Calculated properties

1. Bi5 O4 Y3 (C2), fixed Y3Sc5O4 cell: DFT-r2SCAN calculated VBM–CBM gap 0.00 eV
2. C1 Mg1 Sc1 Sn1 Ti1 (Pmmm), uniaxial strain ∥ [010]: +2.25%: DFT-r2SCAN (remark: without LO-TO splitting) top zone-centre optical mode 570 1/cm
3. Cd2 S1 Se3 Zn2 (P3m1): DFT-PBEsol (remark: doubtful) average ε∞ 7.331, mean long-wavelength refractive index 2.708
4. Ir1 Sn2 (I4/mcm): AM05 density of states within about 0.2 eV of the Fermi energy 0.374 states/eV per atom
5. As4 Ge1 Mg2 Pb1 (I-4): DFT-PBEsol calculated VBM–CBM gap 0.28 eV
6. Al4 Cu2 Ir1 Ru1 (P3m1): PET-OMat-S (machine-learned potential) bulk modulus K 143 GPa
7. V4GaSnC2 (P-6m2): DFT (LDA) average volume per atom 12.0 Å³/atom
8. AgCuTl2S4 (I-42m): HISS average electron effective mass 0.10 m_0
9. Pt1 Ru3 Sc2 (R-3m): DFT-HSE06 (remark: without LO-TO splitting) top zone-centre optical mode 295 1/cm
10. Mg1 Sn1 Sr1 (Pnma): DFT-r2SCAN calculated density 4.322 g/cc, average nearest-neighbor distance 3.110 angstrom, lattice constant a 8.203 angstrom, unit-cell edge length b 4.898 angstrom, cell parameter along the c axis 8.821 angstrom, ⟨d⟩ from the Sn site to its 9 NNs 3.268 angstrom [experiment: a = 8.18, b = 4.92, c = 8.75 Å (diffraction, on the paper's own axes)]
11. Ca1 O6 V2 (C2/m), uniaxial strain ∥ [001]: -0.5%: DFT-r2SCAN calculated min. direct gap 3.227 eV
12. As1 Mg2 P3 Sn2 (C2): DFT (LDA) calculated VBM–CBM gap 1.08 eV
13. MgCuZnCdSe4 (I-4), at 2 GPa: PET-OMAD-S (machine-learned potential) average volume per atom 23.1 Å³/atom
14. Ba1 N2 Se2 Sr4 (C2/m): DFT-HSE06 (remark: without LO-TO splitting) top zone-centre optical mode 378 1/cm
15. PtAg (P63/mmc): HISS density of states within about 0.2 eV of the Fermi energy 0.298 states/eV per atom, average Fermi velocity 11.30 10⁵ m/s
16. scheelite LaNbO4: DFT-r2SCAN lattice constant a 5.406 angstrom, cell parameter along the c axis 11.62 angstrom, calculated density 5.783 g/cc, average nearest-neighbor distance 1.974 angstrom [experiment: LaNbO4 (monoclinic, C2/c): density = 5.906 g/cm³ (powder, X-ray density, XRD unit cell)]
17. Cu1 Ni1 Ru1 Ta1 (Pmmm): DFT-r2SCAN lowest ω_opt(Γ) (< 0 if imaginary) 143.4 1/cm
18. Ir1 La1 Ni1 (Imma): DFT-PBEsol E_f -0.55 eV atom⁻¹
19. Cs2Li4AsSb (Pmm2): PET-MAD-S 1.6 (machine-learned potential) (remark: without LO-TO splitting) top zone-centre optical mode 438 1/cm
20. Ba1 Cu1 Zn1 (P-6m2), fixed BaAuCu cell: DFT-r2SCAN average nearest-neighbor distance 2.901 angstrom, ⟨d⟩ from the Zn site to its 3 NNs 2.636 angstrom
21. Ti2MnFePt4 (Cmmm): HISS density of states within about 0.4 eV of the Fermi energy 0.261 states/eV per atom, degree of spin polarisation around EF -9.09 %, maximum spin magnetic moment on a single atom 4.425 μ_B, enthalpy of mixing ΔH_mix from the I4/mmm end members TiFePt2 and TiMnPt2 4.346 meV per atom
22. Mo2 Nb1 Sb1 (P4_2/mmc): DFT-PBEsol calculated VBM–CBM gap 0.00 eV
23. Re1 S3 Te1 V1 (P3m1): r2SCAN+D3(BJ)-ATM average volume per atom 18.5 Å³/atom
24. zabuyelite (Li2CO3) (C2/c): DFT-r2SCAN (remark: without LO-TO splitting) top zone-centre optical mode 1490 1/cm [experiment: highest zone-centre phonon = 1468 cm⁻¹ (powder, ATR infrared spectroscopy)]